Calculations on Zn4HgSeTe4 (Cm, No. 8) (biaxial ε_∥ = +1.5%, (001) plane) with hybrid DFT (HSE06) yield a calculated bandgap energy of 1.3 eV.

Measurements on Si0.5Ge0.5 (alloy, amorphous) find an optical gap of 1.45 eV (film, hydrogenated a-Si,Ge:H, about 50 at.% Ge, glow discharge, Tauc plot). Calculations on SiGe (R3m) with HISS yield a calculated bandgap energy of 1.4 eV.

In experiments on MgSiN2 (wurtzite-type superstructure, orthorhombic, Pna21), the band gap is 5.6 eV (powder, X-ray absorption and emission spectroscopy). With vdW-DF2, we obtain for MgSiN2 (R-3m) a calculated bandgap energy of 0.0 eV.

With AM05, we obtain for NbPt2Al (P4/mmm) a calculated bandgap energy of 0.0 eV.